compound & symmetry & system & method & remark & volume [Å³/atom] & observed \\
\hline
argutite (GeO₂) & - & [110] axis strained uniaxially by +2% & PET-OMat-S (machine-learned potential) & - & 10 & unstrained GeO2 (P42/mnm): volume 9.26 Å³/atom (diffraction) \\
ordered LaLuS₂Te₀.₅Se₀.₅ & C2, #5 & - & r²SCAN & - & 31 & - \\
ordered Pt₅Si₀.₅Ge₀.₅ & P1̄, #2 & - & PET-OMAD-S (machine-learned potential) & doubtful: it relaxed to a cell whose proportions differ from the given one's by over 8% & 15 & - \\
Ti2Rh & I4/mmm & -3.6% biaxial strain in the (001) plane & PET-OMAD-S (machine-learned potential) & - & 14 & - \\
TaRuNiZn & F-43m & - & HSE06 & - & 14 & - \\
C49 TiSi₂ & - & - & r2SCAN+SOC & - & 14 & TiSi2 (Fddd): volume 14.14 Å³/atom (diffraction) \\
Mg₃Mn₃Se₄Te₂ & P3m1, #156 & +2% (0001) biaxial strain & HSE06 & not the ground state & 29 & - \\
MgSnP₂O₈ & C2/m, #12 & -1.5% (100) biaxial strain & PBEsol & - & 11 & - \\
Y₃Ru₂Au & P4/mmm, #123 & [100] axis strained uniaxially by +3% & r2SCAN-L & - & 21 & - \\
Ti₅Ru & Cmmm, #65 & [100] axis strained uniaxially by +3% & HSE06 & - & 16 & - \\
α-Sn & Fd-3m & - & r²SCAN & - & 35 & volume 34.19 Å³/atom (diffraction) \\
La₂Co₄Bi₃As & Amm2, #38 & - & MACE-MPA-0 (machine-learned potential) & - & 21 & - \\
CuO & P4₂/mmc, #131 & - & PBEsol & - & 11 & CuO (C2/c): volume 10.13 Å³/atom (diffraction) \\
Ag₃CuCl₄ & I4̄2m, #121 & +3.6% (100) biaxial strain & HSE06 & - & 26 & - \\
Ba2SrS3 & P-3m1 & - & HSE06 & - & 31 & - \\
ordered KCuS₀.₅Se₀.₅ & Amm2, #38 & - & r²SCAN & - & 29 & - \\
Zr₂SnS₂Se₄ & P3m1, #156 & - & r2SCAN+D3(BJ) & - & 25 & - \\
PdMn₇ & Fm3̄m, #225 & -1% (001) biaxial strain & PBEsol & doubtful & 11 & - \\
Ba₂GaO₃Cl & P4/nmm, #129 & - & r²SCAN & - & 18 & - \\
Na₂PbBr₄ & Cmmm, #65 & - & PET-OMAD-S (machine-learned potential) & - & 31 & - \\
Ag & - & [110] axis strained uniaxially by -2% & LDA & - & 16 & unstrained Ag (Fm-3m): volume 17.05 Å³/atom (293 K, diffraction) \\
CuGa3As2Te2 & P-4m2 & +0.5% biaxial strain in the (110) plane & PBEsol & - & 25 & - \\
TaFe₂In & Fm3̄m, #225 & - & r²SCAN & - & 14 & - \\
Y₂InCu₃ & P4mm, #99 & - & PET-OMat-S (machine-learned potential) & - & 20 & - \\